{"formula": "TaPd2", "sg": "I4/mmm", "xc": "DFT-HSE06", "remark": "without LO-TO splitting", "highest-frequency Γ mode without LO–TO splitting [cm^-1]": 224}
{"formula": "Heusler Co2MnGe", "case": "at 2.5 gigapascals", "xc": "DFT-HSE06", "minimum optical phonon frequency ω_min at the Γ point (imaginary modes negative) [cm^-1]": 220.8}
{"formula": "Pd3CaSr2Si6", "sg": "C2/m", "xc": "DFT-PBEsol", "mean atomic volume [Å^3/atom]": 19.7}
{"formula": "LuMg2As2", "sg": "P-3m1", "xc": "DFT (LDA)", "enthalpy of formation [eV/atom]": -0.82}
{"formula": "LaCa2Se3", "sg": "Immm", "xc": "rVV10", "mean atomic volume [Å^3/atom]": 27.3}
{"formula": "In2RbClBr2", "sg": "I4/mmm", "case": "in the KIn2ClBr2 lattice", "xc": "GW (G0W0@r2SCAN)", "computed direct band gap [eV]": 2.921}
{"formula": "In2BBi3", "sg": "Cm", "xc": "DFT-PBEsol", "remark": "without LO-TO splitting", "highest-frequency Γ mode without LO–TO splitting [cm^-1]": 509}
{"formula": "Hf3SrBa2O9", "sg": "P-3m1", "xc": "DSH", "computed band gap Eg [eV]": 6.37}
{"formula": "WTiS2Te2", "sg": "P-6m2", "case": "+2% [11-20] uniaxial strain, lateral dimensions fixed", "xc": "rVV10", "largest local spin magnetic moment μ_spin [μB]": 0.197, "energy difference ΔE with respect to the unstrained lattice [meV/atom]": 3.635, "applied uniaxial stress (σ > 0 for tension) [GPa]": 2.432}
{"formula": "PtTi2S3Se3", "sg": "P3m1", "xc": "HISS", "computed band gap Eg [eV]": 0.66}
{"formula": "ordered Ag2Te0.75Se0.25", "sg": "P1", "xc": "DFT-PBEsol", "bulk modulus B [GPa]": 63}
{"formula": "CdPtBa", "sg": "Cmcm", "xc": "PET-MAD-S 1.6 (machine-learned potential)", "highest zone-center phonon frequency of the computed cell [cm^-1]": 149.8}
{"formula": "NaBa4AuC2O10", "sg": "I-42m", "case": "at 12 GPa", "xc": "mBEEF", "mean atomic volume [Å^3/atom]": 13.5}
{"formula": "hexagonal diamond elemental silicon", "sg": "P63/mmc", "case": "+0.5% uniaxial strain parallel to [0001]", "xc": "DFT-r2SCAN", "computed direct band gap [eV]": 1.430, "expt.": "unstrained Si (phase not stated): smallest direct gap 3.4 eV (4.2 K, at the Γ point)"}
{"formula": "Hf2PbC", "sg": "P63/mmc", "case": "+0.75% biaxial strain in the (0001) plane", "xc": "DFT-PBEsol", "average DOS within approximately ±0.2 eV of the Fermi level [states/eV per atom]": 0.378, "energy difference ΔE with respect to the unstrained lattice [meV/atom]": 1.705, "direction-averaged in-plane stress σip (positive for tension) [GPa]": 2.115}
{"formula": "AgCd2AlS4", "sg": "I-42m", "xc": "vdW-DF3-opt1", "enthalpy of formation [eV/atom]": -0.79}
{"formula": "GeO2", "sg": "I-4", "xc": "DFT-HSE06", "computed direct band gap [eV]": 5.775, "expt.": "GeO2 (rutile, P42/mnm): band gap 4.68 eV (10 K, optical absorption)"}
{"formula": "W3TiN4", "sg": "P-6m2", "xc": "DFT (LDA)", "enthalpy of formation [eV/atom]": -1.00}
{"formula": "RhWV2", "sg": "P4/mmm", "xc": "vdW-DF-cx", "mean atomic volume [Å^3/atom]": 13.9}
{"formula": "ordered Cs0.5Rb0.25K0.25F", "sg": "P2/m", "case": "in the Cs2RbTlF4 lattice", "xc": "HSE12s", "remark": "without LO-TO splitting", "highest-frequency Γ mode without LO–TO splitting [cm^-1]": 236}
{"formula": "ordered Ta1.5Nb0.5WAg", "sg": "Pmm2", "case": "in the Ta3NbW2Ru2 lattice", "xc": "vdW-DF-cx", "computed band gap Eg [eV]": 0.00}
{"formula": "BaAuAs2", "sg": "Cmcm", "xc": "DFT-r2SCAN", "enthalpy of formation [eV/atom]": -0.77}
{"formula": "ordered Al0.5In0.5Pt", "sg": "Pmm2", "xc": "DFT-PBEsol", "enthalpy of formation [eV/atom]": -0.60}
{"formula": "WBa2O4", "sg": "I4/mmm", "xc": "DFT-PBEsol", "elastic constant C33 [GPa]": 207.6, "elastic constant C44 [GPa]": 41.05, "Poisson's ratio (Hill)": 0.306, "polycrystalline P-wave velocity [km/s]": 5.222, "polycrystalline transverse sound velocity [km/s]": 2.759, "Debye temperature (elastic) [K]": 371.1}
{"formula": "Y2C (yttrium hypocarbide)", "sg": "P63/mmc", "xc": "PET-OMAD-S (machine-learned potential)", "enthalpy of formation [eV/atom]": -0.32}
{"formula": "Ni2NbSi2", "sg": "Fmmm", "xc": "DFT-PBEsol", "mean atomic volume [Å^3/atom]": 12.7}
{"formula": "ZnCuNb", "sg": "P-6m2", "xc": "DFT-HSE06", "mean atomic volume [Å^3/atom]": 14.6}
{"formula": "Rb2ThSnS4", "sg": "P2/m", "xc": "HISS+SOC", "electron band mass [m_e]": 0.70}
{"formula": "ordered Mg0.25Cd0.5Hg0.25Te", "sg": "Amm2", "xc": "DFT-HSE06", "computed band gap Eg [eV]": 1.22}
{"formula": "In2HgCu2Se3S2", "sg": "Cm", "xc": "DFT-r2SCAN", "mass density [g/cc]": 5.927, "average nearest-neighbor distance [angstrom]": 2.406, "lattice parameter a [angstrom]": 21.26, "b lattice parameter [angstrom]": 4.075, "cell length c [angstrom]": 5.757, "lattice angle β of the conventional cell [°]": 105.3}
{"formula": "Mo2PtCu", "sg": "Pmm2", "xc": "DFT-r2SCAN", "electron-phonon coupling parameter": 0.418, "average distance an electron travels between collisions at 300 K [nm]": 6.270}
{"formula": "ordered Mg0.5Zn0.5S", "sg": "R3m", "xc": "DFT-PBEsol", "mean atomic volume [Å^3/atom]": 20.8}